LuBeGe in P-6m2; DFT (r2SCAN); density: 8.45 g/cm³; energy above competing phases: -77 meV/atom; cohesive energy: 4.69 eV/atom; states at Fermi level: 0.32 per eV per atom
PrRuSi in Pnma, no. 62; DFT (r2SCAN); density: 7.82 g/cm³; energy above competing phases: 106 meV/atom; states at Fermi level: 0.66 per eV per atom
MgTe4Zn3 in I-42m, no. 121; r2SCANh; calculated band gap: 2.53 eV; vs experimental value: MgTe4Zn3 (alloy, F-43m): band gap = 2.4 eV (UV-vis-NIR transmittance)
Mo3Ti5 in C2/m, no. 12; DFT (r2SCAN); volume: 16.3 Å³/atom
N2Sc2Ti in Immm, no. 71; DFT (PBEsol); phonon-limited resistivity at 300 K: 23.6 μΩ cm
C3OZr4 in Cmmm, no. 65; r2SCAN, intrinsic part, bands filled at 300 K; spin Hall conductivity in r2SCAN with the spin along its own flow: 79 ħ/e S/cm; spin Hall conductivity in r2SCAN: -73 ħ/e S/cm
Mn2RhSn3 in Cmmm; DFT (r2SCAN); volume: 20.1 Å³/atom
Al2Mo3Si4 in C222, no. 21; DFT (r2SCAN); net magnetic moment: 0.00 μB/atom
AlHf2Tc in P4/mmm, no. 123, (001) facet; DFT (r2SCAN); surface energy: 1.83 J/m2
CoO3Sr2 in Immm, no. 71; r2SCAN+U+rVV10, with HSE06's ε∞; highest vibration at Γ, with the longitudinal shift: 676 cm⁻¹
PrSn2 in Cmmm, no. 65; DFT (r2SCAN); ratio of the second-greatest to the greatest of the three principal plasma energies: 0.95; share of sunlight that a flat surface absorbs: 40 %; transmittance of daylight through a film 10 nm thick: 24 %; plasmonic quality −ε1/ε2 at 633 nm: 0.17; reflectance at 633 nm: 57 %; contrast of the reflectance between polarisations at 633 nm: 3 points
Nb2Si4V3 in P21/c, no. 14, (100) facet; DFT (r2SCAN); surface energy: 2.10 J/m2
AgHfRbTe3 in P21/m, no. 11; DFT (r2SCAN); lattice thermal conductivity along a at 300 K by the Boltzmann equation in r2SCAN: 0.50 W/(m K); lattice thermal conductivity along b at 300 K by the Boltzmann equation in r2SCAN: 1.43 W/(m K); lattice thermal conductivity along c at 300 K by the Boltzmann equation in r2SCAN: 0.64 W/(m K); free path beyond which half of the heat is carried at 300 K by the Boltzmann equation in r2SCAN: 21.7 nm; mean lattice thermal conductivity with one isotope of each element at 300 K by the Boltzmann equation in r2SCAN: 0.93 W/(m K); share of the heat-carrying phonons' scattering that is by four-phonon collisions at 300 K by the Boltzmann equation in r2SCAN: 11.3 %
PbFCl-type lanthanum fluorosulfide; DFT (r2SCAN); net magnetic moment: 0.00 μB/atom
CoO8SbSr4 in Cmmm, no. 65; r2SCAN+U+rVV10; largest atomic moment: 2.99 μB; magnetisation: 0.00 T; lead of parallel spins over the best other order: -20 meV per magnetic atom
As4Cd2GeSn in I-4, no. 82; DFT (r2SCAN); formation energy: -0.17 eV/atom
Al4As3Sb in P-43m, no. 215; Boltzmann equation in r2SCAN+rVV10; ratio of the best direction's lattice thermal conductivity to the worst's at 300 K by the Boltzmann equation in r2SCAN: 1.00; lattice thermal conductivity in its worst direction at 300 K by the Boltzmann equation in r2SCAN: 52.79 W/(m K); mean width of the phonons, as a share of their frequency, in r2SCAN with dispersion forces at 300 K: 0.2 %; mean lattice thermal conductivity at 300 K by the Boltzmann equation in r2SCAN: 52.79 W/(m K)
Ru4U2Y3 in C2/m, no. 12; DFT (r2SCAN); formation energy: -0.45 eV/atom
Se3Sn in P21/m, no. 11; r2SCAN+rVV10; shear modulus: 15 GPa; Young's modulus: 37 GPa
In4O9Sc2 in P-3c1, no. 165; HSE06, on the structure from r2SCANh, of the electrons alone, at long wavelengths; refractive index in HSE06: 2.012; birefringence in HSE06: 0.054
Er3Tl4 in R-3, temperature: 300; PET-OMat, anharmonic (SCPH), static frequency at 300 K, on a structure that the potential relaxed and DFT didn't; static frequency of the lowest optical mode at Γ at 300 K by SCPH in a learned potential: 27 cm⁻¹
MnO4SnZn in P4122, no. 91; DFT (r2SCAN); mean linear thermal expansion at 300 K in the full quasi-harmonic approximation by r2SCAN: 6.9 10⁻⁶/K; share of the positive part of the expansion at 300 K that modes with a negative Grüneisen parameter cancel, by r2SCAN: 4 %; thermoelastic relaxation strength at 300 K by r2SCAN: 6.74 parts per thousand
AgAlSTe in Cc, no. 9; r2SCAN+rVV10; formation energy: -0.62 eV/atom
LuNiGa in Pnma; r2SCAN, intrinsic part, bands filled at 300 K; spin Hall conductivity in r2SCAN with the spin along its own flow: 24 ħ/e S/cm; spin Hall conductivity in r2SCAN: 219 ħ/e S/cm
CaPt6Tb in P4/mmm, no. 123; DFT (r2SCAN); volume: 17.0 Å³/atom
HgP in R-3m, no. 166; DFT (r2SCAN) (remark: with spin-orbit coupling); energy above competing phases: 67 meV/atom
iron(II) titanate in Cc, no. 9; r2SCAN+U; density: 4.78 g/cm³; energy above competing phases: 25 meV/atom; vs experimental value: FeTiO3 (rhombohedral, R-3): density = 4.72 g/cm³ (298 K)
α′H-dicalcium silicate; r2SCAN0; calculated least direct gap: 7.02 eV; density: 3.24 g/cm³; energy above competing phases: 37 meV/atom; vs experimental value: density = 2.96 g/cm³ (γ, powder, X-ray diffraction)
TlSrCl3 in Pnma; r2SCAN+rVV10; density: 4.24 g/cm³; energy above competing phases: 50 meV/atom; cohesive energy: 3.83 eV/atom
Ge2Te3 in C2/c, no. 15; hybrid DFT (HSE06); formation energy: -0.06 eV/atom
WFeSi in F-43m; DFT (r2SCAN); volume: 13.9 Å³/atom
Fe4Si2Zr in Pnnm, no. 58; r2SCAN+DMFT at 600 K with a fixed double counting, paramagnetic, from the conductivity under 0.5 eV; plasma energy of the conductivity under 0.5 eV by DMFT: 3.81 eV